Computed values

[TPSS] tetragonal Al3AsSb2 (I-4m2), biaxial ε∥ = -1.2%, (001) plane: computed band-gap energy = 1.06 eV
[GW (G0W0@PBEsol)] tetragonal ZrO2 (P42/nmc), biaxial ε∥ = -1%, (100) plane: computed band-gap energy = 5.61 eV; vs expt.: unstrained ZrO2 (tetragonal, P42/nmc): band gap = 5.8 eV
[MS2] tetragonal SnIn2MgAs4 (I-42m), biaxial ε∥ = +1%, (001) plane: computed band-gap energy = 0.42 eV
[optB88-vdW] La2PtAgZn4 (Amm2): computed band-gap energy = 0.00 eV
[r²SCAN] orthorhombic CdLaCsTe3 (Cmcm): computed band-gap energy = 2.16 eV
[MS2] rhombohedral K3SbS3 (R3m): computed band-gap energy = 3.04 eV
[vdW-DF-C09] Mg6Zr2NbPb3 (C2/m): computed band-gap energy = 0.00 eV
[PBEsol] tetragonal NiTiNb2 (P4mm): computed band-gap energy = 0.00 eV
[PBEsol] w-BAs: computed band-gap energy = 1.01 eV; vs expt.: BAs (cubic (zinc blende), F-43m): band gap = 1.82 eV (single crystal, 300 K, UV-visible absorption)
[GW (G0W0@HSE06)] Ba3SSe2 (P-3m1): computed band-gap energy = 3.68 eV
[rVV10] Bi2STeI2 (P3m1): computed band-gap energy = 1.03 eV
[mBEEF] CsBrF6 (R-3m), on the lattice of CsClF6: computed band-gap energy = 4.06 eV